DFT results

Task: estimate the DFT-r2SCAN result for Mg3BAsO3 in P63/mmc.
Answer: computed minimum direct energy gap 1.353 eV

Task: estimate the B3PW91 result for SrSiO3 in Pm-3m.
Answer: computed minimum direct energy gap 5.602 eV

Task: estimate the DFT-r2SCAN result for Li4AgNI2 in Immm.
Answer: computed minimum direct energy gap 2.056 eV

Experiment gives unstrained SrAl2O4 (P21) a band gap of 6.5 eV.
Task: estimate the DFT-HSE06 result for SrAl2O4 in C2 ((010) biaxial strain, ε = +0.75%).
Answer: computed minimum direct energy gap 6.002 eV

Q: What does r2SCAN0 give for AgCuHgSnSe4 in I-4?
A: The computed minimum direct energy gap is 1.020 eV.

Task: estimate the r2SCAN0 result for BeZnTe2 in R3m (biaxially strained by +2.4% in the (0001) plane, cell otherwise fixed).
Answer: computed minimum direct energy gap 3.735 eV

Q: What does LMBJ give for BeO2 in Pa-3?
A: The computed minimum direct energy gap is 6.855 eV.

Q: What does mTASK give for BaSi4O9 in C2?
A: The computed minimum direct energy gap is 7.674 eV.